Within r2SCAN, GdOH (space group R-3m) is found to have an orientationally averaged effective hole mass (harmonic average) of 0.841 m_0, a GH of 59.10 GPa, a Young's modulus (Voigt–Reuss–Hill average) of 150.4 GPa, a single-crystal elastic constant C11 of 208.8 GPa, a single-crystal elastic constant C12 of 88.33 GPa and a single-crystal elastic constant C13 of 60.44 GPa.
Within LDA, Hf2SnPb3O9 (space group P4/mmm) (at 1.5 GPa) is found to have an orientationally averaged effective hole mass (harmonic average) of 1.711 m_0.
GeC (space group R3m) was studied in r2SCAN, where its orientationally averaged effective hole mass (harmonic average) equals 0.379 m_0.
Within r2SCAN, CI4 (space group I-42m) is found to have an orientationally averaged effective hole mass (harmonic average) of 1.377 m_0.
When unstrained ZrS3 (P21/m) is measured, the hole mass is 0.87 m_e (along b, nano-ARPES). ZrS3 (space group Cmcm) (+1% uniaxial strain along [001]) was studied in rev-vdW-DF2 (remark: doubtful), where its orientationally averaged effective hole mass (harmonic average) equals 2.053 m_0.
Within PBEsol, ordered Hf0.5Zr0.5O2 (space group P-4m2) (remark: doubtful) is found to have an orientationally averaged effective hole mass (harmonic average) of 1.682 m_0.
Experiment gives unstrained ZnTe (F-43m) a hole mass of 0.65 m_e (298 K). Within SG4, ZnTe (+1.12% shear strain between [110] and [001]) is found to have an orientationally averaged effective hole mass (harmonic average) of 0.187 m_0, a strain energy Es of 0.327 meV atom⁻¹ and a stress in shear of 0.350 GPa.
KAsHf2O6 (space group Amm2) (at 3 GPa) was studied in PBEsol, where its orientationally averaged effective hole mass (harmonic average) equals 1.804 m_0.
PtCaO3 (space group P6_322) was studied in PBEsol (remark: doubtful), where its orientationally averaged effective hole mass (harmonic average) equals 2.276 m_0.
Within HSE12, ordered Cs0.25Rb0.75GdO2 (space group R-3m) is found to have an orientationally averaged effective hole mass (harmonic average) of 0.979 m_0, a GH of 46.08 GPa, a Young's modulus (Voigt–Reuss–Hill average) of 116.7 GPa, a single-crystal elastic constant C11 of 185.6 GPa, a single-crystal elastic constant C12 of 54.99 GPa and a single-crystal elastic constant C13 of 33.41 GPa.
ZnNaSeH (space group R-3m) was studied in LDA, where its orientationally averaged effective hole mass (harmonic average) equals 0.526 m_0.
Al3Sc2BN6 (space group R3) (+1% biaxial strain in the (0001) plane) was studied in HSE06 (remark: doubtful), where its orientationally averaged effective hole mass (harmonic average) equals 2.576 m_0.
MgHgSn2O6 (space group R3) was studied in vdW-DF-cx, where its orientationally averaged effective hole mass (harmonic average) equals 2.159 m_0.
SnPbK2GeS4 (space group Cm) was studied in r2SCAN (remark: doubtful), where its orientationally averaged effective hole mass (harmonic average) equals 0.384 m_0.
Al2CS (space group P-4m2) was studied in rVV10, where its orientationally averaged effective hole mass (harmonic average) equals 0.470 m_0.
Within rVV10, GeBr4 (space group I-42m) (at 4.5 GPa) (remark: doubtful) is found to have an orientationally averaged effective hole mass (harmonic average) of 0.592 m_0.
CdKRbO2 (space group I4mm) (+3% biaxial strain in the (001) plane) was studied in LDA, where its orientationally averaged effective hole mass (harmonic average) equals 2.313 m_0.
PtSrH4 (space group Immm) (+1.12% shear strain between [001] and [100]) was studied in r2SCAN-L, where its orientationally averaged effective hole mass (harmonic average) equals 0.512 m_0, its strain energy Es equals 0.094 meV atom⁻¹ and its stress in shear equals 0.135 GPa.
ordered SrSe0.25Te0.75 (space group Cmmm) (-2.4% uniaxial strain along [100]) was studied in BLYP+D3, where its orientationally averaged effective hole mass (harmonic average) equals 0.373 m_0.
Within r2SCAN, ordered In0.2Ga0.8As (space group Cm) is found to have an orientationally averaged effective hole mass (harmonic average) of 0.101 m_0.
Within MVS, Cs3SO4F (space group I4/mcm) (remark: doubtful) is found to have an orientationally averaged effective hole mass (harmonic average) of 5.288 m_0.
Within LDA, cinnabar (HgS) (at 1.5 GPa) is found to have an orientationally averaged effective hole mass (harmonic average) of 0.439 m_0.
Within MGGAC, ZrMoWO8 (space group Cm) (at 12 GPa) is found to have an orientationally averaged effective hole mass (harmonic average) of 1.796 m_0.
Within r2SCAN, GaIn5P4Sb2 (space group Pmm2) (remark: doubtful: the gap is so narrow that the bands may be inverted) is found to have an orientationally averaged effective hole mass (harmonic average) of 0.075 m_0.